Calculated properties

With HSEsol+SOC, we obtain for rhombohedral LiThNS in R$\bar{3}$m, rhombohedral (on the lattice of LiThNSe) a calculated minimum direct energy gap of 2.821 eV.
With DFT-HSE06, we obtain for monoclinic ordered In$_{0.8}$Al$_{0.2}$Sb$_{0.6}$P$_{0.4}$ in Cm, monoclinic (+1% biaxial strain in the (001) plane) a calculated minimum direct energy gap of 0.706 eV.
With HISS+SOC, we obtain for monoclinic LaGaSe$_{2}$ in P2$_{1}$, monoclinic (at 1 GPa) a calculated minimum direct energy gap of 1.512 eV.
Calculations on monoclinic NaAuBaSe$_{2}$ in P2/c, monoclinic with DFT-HSE06 yield a calculated minimum direct energy gap of 3.270 eV.
With HLE16, we obtain for orthorhombic Mg$_{2}$GeO$_{4}$ (magnesium orthogermanate) in Imma, orthorhombic a calculated minimum direct energy gap of 4.377 eV. As measured, Mg2GeO4 (spinel, Fd-3m) has an optical gap of 5.1 eV (film, spectroscopic ellipsometry).
Calculations on monoclinic Ac$_{4}$N$_{2}$O$_{3}$ in C2/m, monoclinic with DFT-HSE06 yield a calculated minimum direct energy gap of 2.757 eV and a hole conductivity effective mass (directional harmonic mean) of 2.313 m0.
Calculations on rhombohedral Sc$_{3}$In$_{2}$Al$_{2}$N$_{7}$ in R$\bar{3}$m, rhombohedral (+2% biaxial strain in the (0001) plane) with DFT-PBEsol yield a calculated minimum direct energy gap of 1.267 eV.
With HISS, we obtain for tetragonal ZnIn$_{2}$Se$_{4}$ (zinc indium selenide) in P$\bar{4}$2m, tetragonal (-1% biaxial strain in the (001) plane) a calculated minimum direct energy gap of 2.307 eV, a strain energy of 0.988 meV/atom and an average in-plane stress (σ$_{xx}$ + σ$_{yy}$)/2 (tensile > 0) of -0.606 GPa. When unstrained ZnIn2Se4 (alloy, I-42m) is measured, the smallest direct gap is 1.82 eV.
Calculations on tetragonal Ti$_{2}$N$_{2}$O in I4/mmm, tetragonal with DFT-HSE06 yield a calculated minimum direct energy gap of 2.128 eV.
Calculations on tetragonal AlP (aluminium phosphide) in P4$_{2}$/mnm, tetragonal with DFT-HSE06 yield a calculated minimum direct energy gap of 2.598 eV. When AlP (F-43m) is measured, the smallest direct gap is 3.62 eV (experimental value from Madelung's handbook).
Calculations on tetragonal ordered GaP$_{0.25}$As$_{0.75}$ in P$\bar{4}$m2, tetragonal with DFT-HSE06 yield a calculated minimum direct energy gap of 1.714 eV. Experiment gives GaP0.25As0.75 (alloy, F-43m) a band gap of 1.72 eV (film, photoluminescence).
With DFT-PBEsol, we obtain for orthorhombic Al$_{2}$NP in Pmn2$_{1}$, orthorhombic (+1% biaxial strain in the (001) plane) (remark: doubtful: the gap is so narrow that the bands may be crossed or inverted) a calculated minimum direct energy gap of 0.126 eV.